{"compound": "GaMgPd2", "space_group": "Fm-3m", "method": "r2SCAN meta-GGA", "resistivity at 300 K of a square wire 8 nm wide in r2SCAN [μΩ cm]": 21.0}
{"compound": "YCdSi", "space_group": "I4/mmm", "method": "r2SCAN meta-GGA", "resistivity at 300 K of a square wire 8 nm wide in r2SCAN [μΩ cm]": 34.9}
{"compound": "LaNOSr", "space_group": "I41md", "method": "G0W0 from r2SCAN", "least direct gap by G0W0 from r2SCAN [eV]": 1.96, "excess of the least direct gap over the band gap by G0W0 from r2SCAN [eV]": 0.07}
{"compound": "CrMoP2", "space_group": "P-6m2", "method": "r2SCAN meta-GGA", "formation energy [eV per atom]": -0.5}
{"compound": "AcNaPd4", "space_group": "F-43m", "method": "r2SCAN meta-GGA", "volume [Å³ per atom]": 20}
{"compound": "NPb3Zr5", "space_group": "P63/mcm", "method": "r2SCAN meta-GGA", "magnetic moment [μB per atom]": 0.0}
{"compound": "SeO2 (selenium dioxide)", "space_group": "Ama2", "method": "r2SCAN+D4", "volume [Å³ per atom]": 14, "experiment": "SeO2 (P42/mbc): volume = 14.65 Å³/atom (173 K, diffraction)"}
{"compound": "S4Sn3", "space_group": "R-3m", "method": "r2SCAN+rVV10", "formation energy [eV per atom]": -0.4}